Computed values

formula	space group	method	volume [Å³ per atom]	experiment
orthorhombic Tm<sub>3</sub>Co<sub>2</sub>Si<sub>7</sub>	Cmmm	r2SCAN meta-GGA	15.9	-
triclinic Ca<sub>2</sub>Mn(PO<sub>4</sub>)<sub>2</sub>·2H<sub>2</sub>O	P-1	r²SCAN+U+rVV10	10.0	-
rhombohedral CaSbO<sub>3</sub>	R3	r2SCAN meta-GGA	14.4	-
tetragonal Y<sub>4</sub>ScN<sub>5</sub>	I4/m	r2SCAN meta-GGA	14.0	-
tetragonal Mg<sub>2</sub>CdSe<sub>3</sub>	I-4m2	r²SCAN+rVV10	26.8	-
La8Sc7MoO24	P-1	HSE06 hybrid DFT	13.2	-
orthorhombic PtSiSb	Pbca	r²SCAN+rVV10	19.4	volume 18.99 Å³/atom (diffraction)
monoclinic AuGe<sub>2</sub>As<sub>3</sub>	Cc	r²SCAN+rVV10	23.4	-